Calculated properties

Task: estimate the HSE06+D3 result for Al<sub>2</sub>SeSCl<sub>2</sub> (Pm).
Answer: average volume per atom 25.3 Å^3/atom

Task: estimate the N12 result for SrAuSnPb (C2/m) (2 + 2 superlattice).
Answer: average volume per atom 28.7 Å^3/atom

Q: What does PBEsol give for lithium niobite (P6<sub>3</sub>/mmc)?
A: The average volume per atom is 9.4 Å^3/atom.
Measurements on it find a volume of 9.66 Å³/atom (diffraction).

Q: What does PBEsol give for SrY<sub>2</sub>H<sub>8</sub> (P4/mmm)?
A: The average volume per atom is 14.3 Å^3/atom.

Task: estimate the r2SCAN result for MoWPt4 (Pmmm) (1 + 1 superlattice).
Answer: average volume per atom 15.2 Å^3/atom

Task: estimate the PBEsol result for alpha-copper(I) gallium oxide.
Answer: average volume per atom 10.9 Å^3/atom
Experimentally, it has a volume of 11.32 Å³/atom (diffraction).

Q: What does r2SCAN+rVV10 give for HfZrNi2Si2Ge2 (Pm) (2 + 2 superlattice)?
A: The average volume per atom is 15.3 Å^3/atom.

Q: What does SG4 give for SnPbMg<sub>2</sub>Se<sub>2</sub>Te<sub>2</sub> (P3m1) (1 + 1 superlattice)?
A: The average volume per atom is 30.6 Å^3/atom.

Q: What does PBEsol give for Y<sub>2</sub>Ag<sub>2</sub>SiGe (P-3m1) (2 + 2 superlattice)?
A: The average volume per atom is 20.3 Å^3/atom.

Q: What does LAK give for ZrGeO4 (I41/a)?
A: The average volume per atom is 10.8 Å^3/atom.
When it is measured, the volume is 10.41 Å³/atom (diffraction).

Q: What does PBEsol give for VCrB<sub>2</sub> (C2/m) (2 + 2 superlattice)?
A: The average volume per atom is 8.5 Å^3/atom.

Q: What does PET-OMat-S (machine-learned potential) give for Ti<sub>3</sub>Au (P4/mmm)?
A: The average volume per atom is 17.1 Å^3/atom.
When Ti3Au (Pm-3m) is measured, the volume is 17.83 Å³/atom (diffraction).

Task: estimate the PBEsol result for CaUSi<sub>4</sub> (Pmma) (2 + 2 superlattice) (remark: not the ground state).
Answer: average volume per atom 18.2 Å^3/atom

Q: What does r2SCAN give for B82-Zr2Al (P63/mmc)?
A: The average volume per atom is 20.6 Å^3/atom.

Task: estimate the r2SCAN result for V<sub>4</sub>AlInC<sub>2</sub> (P-3m1) (2 + 2 superlattice).
Answer: average volume per atom 12.6 Å^3/atom

Q: What does PBEsol give for Ga2B2P3Sb (P3m1)?
A: The average volume per atom is 17.0 Å^3/atom.

Task: estimate the PBEsol result for Ca<sub>3</sub>MgN (Pm-3m).
Answer: average volume per atom 24.3 Å^3/atom

Q: What does r2SCAN give for BaCaPt<sub>4</sub>Bi<sub>2</sub>Sb<sub>2</sub> (P2<sub>1</sub>/m) (2 + 2 superlattice)?
A: The average volume per atom is 24.6 Å^3/atom.

Task: estimate the PET-OMAD-S (machine-learned potential) result for YSiGe (P6/mmm) (4 + 4 superlattice).
Answer: average volume per atom 19.8 Å^3/atom

Task: estimate the rev-vdW-DF2 result for ZrVTe<sub>4</sub> (P-3m1) (2 + 2 superlattice).
Answer: average volume per atom 27.2 Å^3/atom

Q: What does r2SCAN+D3(BJ) give for Zr<sub>2</sub>TiSnS<sub>2</sub>Se<sub>6</sub> (Cm) (1 + 1 superlattice)?
A: The average volume per atom is 24.4 Å^3/atom.

Task: estimate the HSE06 result for Ba<sub>3</sub>STe<sub>2</sub> (P-3m1).
Answer: average volume per atom 39.7 Å^3/atom

Task: estimate the EAM (force field) result for Co4Pt2Cu3Ni3 (Pmc21) (2 + 2 superlattice).
Answer: average volume per atom 11.5 Å^3/atom

Q: What does r2SCAN give for CoPdNi<sub>6</sub>Ge<sub>4</sub> (P4mm) (1 + 1 superlattice)?
A: The average volume per atom is 12.4 Å^3/atom.

Task: estimate the PBEsol result for Ca6SeTeS4 (C2).
Answer: average volume per atom 24.4 Å^3/atom

Q: What does r2SCAN give for Li<sub>2</sub>Lu<sub>2</sub>Pd<sub>2</sub>SiGe (R3m) (1 + 1 superlattice)?
A: The average volume per atom is 16.1 Å^3/atom.

Task: estimate the SevenNet-l3i5 (machine-learned potential) result for TiCo<sub>2</sub>P<sub>2</sub> (P-3m1).
Answer: average volume per atom 13.2 Å^3/atom

Q: What does AM05 give for NaCl-type potassium bromide?
A: The average volume per atom is 37.2 Å^3/atom.
Measurements on it find a volume of 35.94 Å³/atom (diffraction).

Task: estimate the PBEsol result for rock-salt indium mononitride (Fm-3m).
Answer: average volume per atom 12.5 Å^3/atom
Experimentally, InN (P63mc) has a volume of 15.39 Å³/atom (diffraction).

Q: What does PBEsol give for NaLaNiCuAs<sub>2</sub> (P3m1) (1 + 1 superlattice)?
A: The average volume per atom is 19.8 Å^3/atom.

Q: What does MACE-MPA-0 (machine-learned potential) give for potassium metaaluminate (P6<sub>3</sub>/mmc)?
A: The average volume per atom is 11.5 Å^3/atom.
As measured, KAlO2 (Pbca) has a volume of 14.35 Å³/atom (300 K, diffraction).

Task: estimate the PBEsol result for CaFeRuNi<sub>3</sub> (P6/mmm) (1 + 1 superlattice).
Answer: average volume per atom 14.0 Å^3/atom